First-principles data

Task: estimate the DFT-HSE06 result for magnesium boron nitride (P4/mmm) (+2% uniaxial strain along [001], other dimensions held).
Answer: calculated E_g (direct) 1.675 eV

Q: What does DFT-HSE06 give for Bi1 Nb1 O6 Pb2 (C2/m)?
A: The calculated electronic band gap is 2.7 eV.

Q: What does DFT-HSE06 give for As1 Ga2 In4 N5 (P3m1)?
A: The calculated electronic band gap is 0.0 eV.

When Ag1 Bi1 Sr1 (P63/mmc) is measured, the volume is 29.10 Å³/atom (diffraction).
Task: estimate the HISS result for Ag1 Bi1 Sr1 (P6₃mc).
Answer: volume per atom 30 Å³/atom

Task: estimate the DFT-PBEsol result for Co1 Ru2 (C2/c).
Answer: electronic density of states near the Fermi level (within about 0.2 eV) 1.075 states/eV per atom, degree of spin polarisation around E_F -7.80 %, largest local magnetic moment (spin contribution) 0.313 μ_B and ρ_0λ averaged over transport directions 7.447 10⁻¹⁶ Ω m²

Task: estimate the DFT-PBEsol result for Cs3Li2Br5 (Imm2).
Answer: bulk modulus K 16 GPa

Q: What does MACE-MPA-0 (machine-learned potential) give for As3 Ga3 In2 N2 (Imm2) (remark: doubtful: it relaxed to a cell whose proportions differ from the given one's by over 8%)?
A: The bulk modulus K is 74 GPa.

Task: estimate the PBEsol+DMFT result for ordered Ta₀.₅Nb₀.₅WC (Pm).
Answer: largest paramagnetic-state d-shell local moment at long times 0.063 μ_B, instantaneous d-shell moment (maximum over sites) 1.681 μ_B and ratio of the quasiparticle effective mass to the band mass 1.018

Task: estimate the DFT-PBEsol result for Ga2BP3 (Cmc21) (-1.5% uniaxial strain along [010]).
Answer: E_strain 2.325 meV per atom and axial stress under uniaxial loading (tensile positive) -2.966 GPa

Task: estimate the DFT-PBEsol result for Cu3In2RhO6 (C2/m).
Answer: volume per atom 13 Å³/atom

Task: estimate the PET-OMAD-S (machine-learned potential) result for Al2 Ga1 P1 Sb2 (P3m1).
Answer: formation energy from the elements -0.2 eV atom⁻¹

Q: What does DFT-HSE06 give for Co3 Ge1 Pt1 Si3 (R3)?
A: The electronic density of states near the Fermi level (within about 0.2 eV) is 0.330 states/eV per atom.